{"formula": "BaReO3", "sg": "No. 194", "xc": "hybrid DFT (HSE06)", "calculated least direct gap [eV]": 2.49, "density [g/cm³]": 9.18, "energy above competing phases [meV/atom]": 32}
{"formula": "BaBiCuF7", "sg": "No. 14", "xc": "DFT (r2SCAN)", "calculated least direct gap [eV]": 1.81}
{"formula": "Te15O32F24", "sg": "No. 1", "xc": "hybrid DFT (HSE06)", "calculated least direct gap [eV]": 3.25, "density [g/cm³]": 4.53, "energy above competing phases [meV/atom]": 2}
{"formula": "Ba2Sr2BiSbTe", "sg": "No. 19", "xc": "hybrid DFT (HSE06)", "calculated least direct gap [eV]": 1.74}
{"formula": "Ba3Sc2Ir2O12", "sg": "Pn-3m", "xc": "hybrid DFT (HSE06)", "calculated least direct gap [eV]": 1.23}
{"formula": "Al2VSe4", "sg": "No. 164", "xc": "hybrid DFT (HSE06)", "calculated least direct gap [eV]": 1.85}
{"formula": "Lu2RuO6", "sg": "No. 15", "xc": "hybrid DFT (HSE06)", "calculated least direct gap [eV]": 2.22, "density [g/cm³]": 8.27}
{"formula": "AgInSn2SiN4", "sg": "No. 14", "xc": "r2SCAN+rVV10", "calculated least direct gap [eV]": 1.17}
{"formula": "Ge2WO5", "sg": "No. 4", "xc": "DFT (r2SCAN)", "calculated least direct gap [eV]": 0.82}
{"formula": "ordered Mg0.25Zn0.75Se", "sg": "No. 121", "xc": "hybrid DFT (HSE06)", "calculated least direct gap [eV]": 2.68}
{"formula": "Cu4SnO4", "sg": "P42/nmc", "xc": "r2SCAN+rVV10", "calculated least direct gap [eV]": 0.57}
{"formula": "Li2FeP4O12", "sg": "No. 5", "xc": "hybrid DFT (HSE06)", "calculated least direct gap [eV]": 4.33, "density [g/cm³]": 3.02, "energy above competing phases [meV/atom]": 15}
{"formula": "YInW2N6", "sg": "Pbcn", "xc": "DFT (r2SCAN)", "calculated least direct gap [eV]": 2.55}
{"formula": "HfTiON2", "sg": "Ibca", "xc": "r2SCANh", "calculated least direct gap [eV]": 2.30, "calculated band gap with spin-orbit coupling [eV]": 2.29, "density [g/cm³]": 7.81, "energy above competing phases [meV/atom]": 139}
{"formula": "BiGaZrO5", "sg": "No. 9", "xc": "r2SCAN+rVV10", "calculated least direct gap [eV]": 3.50}
{"formula": "ordered CsGe0.5Si0.5", "sg": "No. 15", "xc": "hybrid DFT (HSE06)", "calculated least direct gap [eV]": 2.00, "calculated band gap with spin-orbit coupling [eV]": 1.99}
{"formula": "MgB2O4", "sg": "No. 82", "xc": "hybrid DFT (HSE06)", "calculated least direct gap [eV]": 8.87}
{"formula": "Na2CdOF2", "sg": "No. 139", "xc": "hybrid DFT (HSE06)", "calculated least direct gap [eV]": 3.78, "calculated band gap with spin-orbit coupling [eV]": 1.74}
{"formula": "delafossite CuScO2", "sg": "No. 166", "xc": "hybrid DFT (HSE06)", "calculated least direct gap [eV]": 3.65, "expt.": "optical gap 3.88 eV (3-layer polytype, powder, UV-vis absorption spectra)"}
{"formula": "ZnAlPO", "sg": "No. 29", "xc": "r2SCAN+rVV10", "calculated least direct gap [eV]": 1.23}
{"formula": "S", "sg": "Pa-3", "xc": "hybrid DFT (HSE06)", "calculated least direct gap [eV]": 3.35}
{"formula": "chalcopyrite BeSiAs2", "xc": "hybrid DFT (HSE06)", "calculated least direct gap [eV]": 1.64}
{"formula": "Cs6MgTl6Sn6", "sg": "No. 148", "xc": "hybrid DFT (HSE06)", "calculated least direct gap [eV]": 1.27, "calculated band gap with spin-orbit coupling [eV]": 1.04}
{"formula": "TiIrP", "sg": "No. 216", "xc": "HSEsol", "calculated least direct gap [eV]": 2.41, "calculated band gap with spin-orbit coupling [eV]": 1.65, "density [g/cm³]": 9.66, "energy above competing phases [meV/atom]": 118}